First-principles data

With hybrid DFT (HSE06), we obtain for AcAs (space group No. 225) a calculated smallest direct gap of 0.73 eV and a calculated Eg^SOC of 0.28 eV.

With r2SCAN+rVV10, we obtain for ThBaSbS (space group No. 129) a ΔEf of -1.75 eV/atom.

Calculations on MoZnN2 (10-12) (space group No. 186) with DFT (r2SCAN) (remark: may be polar) yield a surface energy of 2.11 J m⁻².

With DFT (r2SCAN), we obtain for NiPd3 (space group P-3m1) (remark: the magnetic order is undecided) a magnetization M of 0.00 μB per atom.

Calculations on Ge2Si (space group No. 51) with DFT (r2SCAN) yield a bulk elastic modulus of 80 GPa.

In experiments on SnSe2 (P-3m1), the cohesive energy is 3.03 eV per atom (heats of formation). In experiments on SnSe2 (trigonal, P-3m1), the density is 6.01 g/cm³. With r2SCAN+rVV10, we obtain for SnSe2 (space group No. 122) a D_calc of 4.99 g/cm^3, an energy relative to competing phases of 65 meV atom⁻¹ and a cohesive energy of 3.31 eV/atom.

With DFT (r2SCAN), we obtain for TaHf (space group No. 65) a D_calc of 15.07 g/cm^3, an energy relative to competing phases of 189 meV atom⁻¹, a cohesive energy of 6.98 eV/atom and an electronic density of states at the Fermi level N(EF) of 1.62 per eV per atom.

Calculations on Lu3GeV7WO24 (space group No. 1) with hybrid DFT (HSE06) yield a calculated energy gap of 2.54 eV.

Calculations on Ge2Sb2Te3 (space group R-3m) with r2SCAN+rVV10 yield a calculated energy gap of 0.00 eV.

Calculations on MnInO4F2 (space group Cmme) with r2SCAN+rVV10 yield a V/N of 20.7 A^3/atom.

Calculations on Ge24PN31 (space group No. 160) with r2SCANh yield a ΔEf of 0.01 eV/atom.

With r2SCAN+U, we obtain for Ta2Mn2Cu3O12 (space group No. 201) a D_calc of 7.19 g/cm^3.

With hybrid DFT (HSE06), we obtain for Li12HgCd5S12 (space group C2) a calculated energy gap of 2.62 eV.

With DFT (r2SCAN), we obtain for IrTb3Te2 (space group No. 12) a bulk elastic modulus of 67 GPa.

With r2SCANh, we obtain for Ca3Ag8BeV16O48 (space group P1) a D_calc of 4.00 g/cm^3 and an energy relative to competing phases of 24 meV atom⁻¹.

Calculations on Sr2Mg3Se5 (space group C2/m) with r2SCAN+rVV10 yield a magnetization M of 0.00 μB per atom.

Calculations on Ga8CuAg15B8O32 (space group No. 5) with r2SCANh yield a calculated Eg^SOC of 1.02 eV, a D_calc of 6.64 g/cm^3 and an energy relative to competing phases of 90 meV atom⁻¹.

With DFT (r2SCAN), we obtain for L21 GaTiNi2 a shear modulus μ of 57 GPa and a Young modulus of 154 GPa.

Calculations on SnZrCs2Te4 (110) (space group No. 57) with r2SCAN+rVV10 yield a surface energy of 0.32 J m⁻².

Calculations on the (110) surface of CuGe2N3 (space group Cmc21) with PET-MAD yield a ΔE_ads of undissociated NH3 (relaxed and computed with an ML potential) of -1.62 eV.

With RPBE, we obtain for Au10Cu2Pd3 (001) (space group No. 8) (slab: large) a H adsorption energy (RPBE) of 0.15 eV, an O adsorption energy (RPBE) of 1.95 eV and a hydrogen adsorption energy minus oxygen adsorption energy calculated with the RPBE functional of -1.79 eV.

Calculations on H_i in InPb15Te16 (space group No. 229) with revTPSS yield a binding energy for single-H insertion of -0.61 eV, an excess volume of the cell with one added H atom over the pristine cell of 17.2 Å^3 and a net spin moment change of the simulation cell after inserting one hydrogen atom of 0.00 Bohr magnetons.

In experiments on BaO2 (I4/mmm), the volume is 16.52 Å³/atom (diffraction). With r2SCAN+rVV10, we obtain for tetragonal BaO2 a V/N of 16.4 A^3/atom.

Calculations on V4Cr11O24 (space group No. 146) with hybrid DFT (HSE06) yield a D_calc of 5.01 g/cm^3 and an energy relative to competing phases of 37 meV atom⁻¹.

Calculations on Mg7Be15In2Te24 (space group P1) (carriers: both) with hybrid DFT (HSE06) yield a min[E_CB2(k) − E_CB1(k)] near the conduction band edge (HSE06, no SOC, up to 5 eV) of 0.19 eV, a HSE06 mh* in the lightest direction without SOC of 0.48 m₀, a maximum directional hole effective mass (HSE06, without spin–orbit coupling) of 1.79 m₀, an assured hole density-of-states effective mass (HSE06, without SOC) of 0.74 m₀, a hole Fermi surface complexity factor (HSE06, no SOC) of 1.0 and an assured hole complexity factor calculated with the HSE06 hybrid functional neglecting spin–orbit coupling of 1.0.

With DFT (r2SCAN), we obtain for GaV5C2 (013) (space group No. 71) a surface energy of 2.64 J m⁻².

With hybrid DFT (HSE06), we obtain for Ni5Sb4O15 (space group No. 4) a ΔEf of -1.37 eV/atom.

Calculations on G-phase Pd16Zr6Si7 with DFT (r2SCAN) yield a D_calc of 8.97 g/cm^3, an energy relative to competing phases of 99 meV atom⁻¹, a cohesive energy of 5.35 eV/atom and an electronic density of states at the Fermi level N(EF) of 0.47 per eV per atom.

With r2SCAN+rVV10, we obtain for ZrY2O4F2 (space group No. 164) a shear modulus μ of 80 GPa and a Young modulus of 208 GPa.

With r2SCAN+rVV10, we obtain for Ga5O6N (space group P63mc) a V/N of 12.4 A^3/atom.

Calculations on Ta2TiO7 (space group No. 2) with hybrid DFT (HSE06) yield a calculated smallest direct gap of 4.02 eV and a D_calc of 6.54 g/cm^3.

Calculations on Zn3BaO4 (space group No. 152) with r2SCAN+rVV10 yield a shear modulus μ of 46 GPa and a Young modulus of 123 GPa.